DFT results

formula  symmetry  system  experimental value  theory  remark  result
HgCdSe2  P3m1  -  -  PET-MAD-S 1.6 (machine-learned potential)  -  lowest optical phonon at the zone centre (negative if imaginary) 30.20 cm⁻¹
HfZn2GeO6  R3, #146  at 4 GPa  -  DFT (r2SCAN)  -  lattice constant a 5.115 Å; lattice constant c 13.64 Å; density 7.703 g/cm³; mean distance to the nearest neighbour 1.923 Å; mean distance from the Ge site to its 6 nearest neighbours 1.897 Å
zinc-blende gallium nitride  F-43m, #216  +2.4% biaxial strain in the (001) plane  unstrained GaN (cubic, F-43m): band gap = 3.3 eV  GW (G0W0@PBE)  -  theoretical smallest direct gap 2.586 eV
BiMgK  P4/nmm, #129  -  a = 4.881, c = 8.382 Å  DFT (PBEsol)  -  lattice constant a 4.865 Å; lattice constant c 8.365 Å; density 4.569 g/cm³; mean distance to the nearest neighbour 3.203 Å
Cd3PAs  Cmme, #67  -  -  PET-OMat-S (machine-learned potential)  -  shear modulus (Hill average) 15.17 GPa; Young's modulus (Hill average) 41.15 GPa
NiSbTe4  P2/m, #10  -0.8% biaxial strain in the (010) plane  -  DFT (LDA)  -  volume 25.7 Å³/atom
Zn6S3SeTe2  P3m1, #156  +0.8% biaxial strain in the (0001) plane  -  MACE-MPA-0+D3(BJ) (machine-learned potential)  -  energy relative to the unstrained cell 1.006 meV/atom; mean in-plane stress, positive in tension 0.869 GPa
Al4PN3  P-43m, #215  -  -  optB86b-vdW  -  Vickers hardness (empirical estimate) 12.81 GPa; longitudinal speed of sound in a polycrystal 9.502 km/s; transverse speed of sound in a polycrystal 5.362 km/s; elastic Debye temperature 760.5 K
Y3Se4  -  atomically thin sheet  -  WC  -  formation energy -1.84 eV/atom
ordered InSe0.5S0.5  -  atomically thin sheet  -  PBE0@PBE  -  theoretical band gap 3.27 eV
RuNi5Cu2Al8  Cmmm  -  -  SCAN  -  theoretical band gap 0.00 eV
ordered Mo0.75W0.25S2  Imm2, #44  +1.5% biaxial strain in the (010) plane  -  PBE+D3(BJ)  -  theoretical smallest direct gap 1.334 eV
Sc2InBN4  Cm, #8  -0.75% biaxial strain in the (010) plane  -  RPBE  doubtful: this method may have relaxed the cell to another structure than the given one  volume 15.0 Å³/atom
Ruddlesden-Popper Sr2ZrO4  I4/mmm  at 12 GPa  -  DFT (PBEsol)  -  lattice constant a 3.999 Å; lattice constant c 12.32 Å; density 5.571 g/cm³; mean distance to the nearest neighbour 2.103 Å; shortest distance from O to its first shell of neighbours 1.999 Å; longest distance from O to its first shell of neighbours 2.290 Å
CrZr2HfF12  R-3m, #166  +3.6% biaxial strain in the (0001) plane  -  DFT (PBEsol)  -  lattice constant a 6.094 Å; lattice constant c 26.83 Å; density 3.699 g/cm³; mean distance to the nearest neighbour 2.020 Å; shortest distance from Cr to its first shell of neighbours 2.168 Å; longest distance from Cr to its first shell of neighbours 2.168 Å
sodium lutetium sulfide (NaLuS2)  R-3m, #166  +2.4% shear strain between [1-100] and [11-20]  -  PBEsol+D3  -  hole mass (harmonic mean over directions) 0.510 m_e; energy relative to the unstrained cell 1.563 meV/atom; shear stress 1.153 GPa
FeRu  Pm-3m, #221  -  -  PET-OMat-S (machine-learned potential)  -  bulk modulus 185 GPa
cubic hafnium oxide  Fm-3m, #225  -  HfO2 (P21/c): shear modulus = 109.2 GPa (powder, sonic resonance at room temperature); HfO2 (monoclinic, P21/c): Young's modulus = 240 GPa (298 K)  PET-OMAD-S (machine-learned potential)  -  shear modulus (Hill average) 132.2 GPa; Young's modulus (Hill average) 341.2 GPa; energy relative to the P21/c structure 68.85 meV/atom
magnesium oxide (MgO)  P42/mnm, #136  -  MgO (magnesia, Fm-3m): density = 3.58 g/cm³  DFT (r2SCAN)  -  density 2.711 g/cm³; mean distance to the nearest neighbour 1.951 Å; lattice constant a 5.498 Å; lattice constant c 3.267 Å; mean distance from the Mg site to its 4 nearest neighbours 1.973 Å
zirconium tetraiodide (ZrI4)  P2/c, #13  -1.2% uniaxial strain along [100]  -  DFT (LDA)  -  energy relative to the unstrained cell 0.274 meV/atom; uniaxial stress, positive in tension -0.198 GPa
ZnH2O2  -  atomically thin sheet  -  PBEsol+U  doubtful  hole mass (harmonic mean over directions) 1.318 m_e
VHf3CN3  Amm2, #38  -  -  DFT (PBE)  -  longest distance from V to its first shell of neighbours 2.303 Å
YTe  P-6m2  +2.25% biaxial strain in the (0001) plane  -  DFT (PBE)  without LO-TO splitting  highest zone-center phonon frequency 164 cm-1
ordered PbSe0.5Te0.5  R-3m, #166  -  PbSe0.5Te0.5 (alloy, Fm-3m): band gap = 0.3 eV (300 K, optical gap)  GLLB-SC  -  theoretical band gap 1.07 eV